Computed values

[r²SCAN+rVV10, Reuss's bound at 300 K] zinc beryllium sulfide (Zn3BeS4) (R3m, No. 160): Reuss-averaged bulk modulus B_R at 300 K (r2SCAN+vdW) = 81.8 GPa
[r²SCAN+rVV10, Reuss's bound at 300 K] magnesium sulfide (MgS) (F-43m, No. 216): Reuss-averaged bulk modulus B_R at 300 K (r2SCAN+vdW) = 59.6 GPa; vs experiment: MgS (Fm-3m): bulk modulus 78.9 GPa (powder, high-pressure equation of state)